Simulation summary

## InAlN2 in R-3m
DFT-PBE results
atomic volume: 10.7 Å3/atom

## kesterite-type CZTSe, +2% biaxial strain in the (100) plane
SevenNet-0 (machine-learned potential) results
atomic volume: 24.2 Å3/atom
experiment: unstrained Cu2ZnSnSe4 (I-42m): volume = 22.93 Å³/atom (diffraction)

## Ru3Ir in Pmm2
PET-OMat-S (machine-learned potential) results
atomic volume: 13.9 Å3/atom

## cubic cesium germanium iodide
DFT-PBEsol results
atomic volume: 40.5 Å3/atom
experiment: CsGeI3 (R3m): volume = 42.79 Å³/atom (293 K, diffraction)

## In2GaPAs2 in Cm, -1% biaxial strain in the (001) plane
DFT (LDA) results
atomic volume: 24.5 Å3/atom

## RbLuSn2O6 in Amm2, at 1.5 GPa
DFT-PBEsol results
atomic volume: 13.2 Å3/atom

## ZnHgI4 in P-4m2
SevenNet-0+D3(BJ) (machine-learned potential) results
atomic volume: 37.8 Å3/atom

## NaV2S4 in P2/m
DFT-PBE results
atomic volume: 19.1 Å3/atom

## Nb3AlC2 in P6_3/mmc
DFT-PBE results
atomic volume: 13.5 Å3/atom

## Mo6PtAl in Pm-3
PET-OMAD-S (machine-learned potential) results
atomic volume: 15.1 Å3/atom

## GaYN2 in R3m
PET-OMat-S (machine-learned potential) results
atomic volume: 15.2 Å3/atom

## TaNb3Se8 in P2/m
DFT (LDA) results
atomic volume: 21.1 Å3/atom

## W5Mo2N7 in P-6m2, +1% uniaxial strain along [0001]
PET-OMat-S (machine-learned potential) results
atomic volume: 10.4 Å3/atom

## V6ReO12 in R-3
PBE+U results
atomic volume: 10.7 Å3/atom

## In2Al4AsPSb4 in P3m1
DFT-PBE results
atomic volume: 29.3 Å3/atom

## WMoO6 in P4mm, -0.5% biaxial strain in the (001) plane
DFT-PBE results
atomic volume: 14.4 Å3/atom

## CsCl-type ScRu
DFT-PBE results
atomic volume: 16.5 Å3/atom
experiment: volume = 16.43 Å³/atom (diffraction)

## Rh3PtNi2Al6 in P4mm, -0.75% biaxial strain in the (001) plane
DFT (r2SCAN) results
atomic volume: 12.9 Å3/atom

## NbTa2 in P-3m1
DFT-PBEsol results
atomic volume: 17.6 Å3/atom

## Cu2ZnSiTe4 in I-42m
DFT (LDA) results
atomic volume: 25.1 Å3/atom

## KScZr2O6 in Amm2
DFT-PBEsol results
atomic volume: 14.0 Å3/atom

## GaAlN2 in Cm, +1.2% biaxial strain in the (001) plane
SevenNet-l3i5 (machine-learned potential) results
atomic volume: 11.3 Å3/atom

## EuOs2Si2 in Fddd
PBE+U results
atomic volume: 19.5 Å3/atom

## TaTi3Si4 in Pmmm, +1.6% biaxial strain in the (001) plane
DFT (r2SCAN) results
atomic volume: 15.1 Å3/atom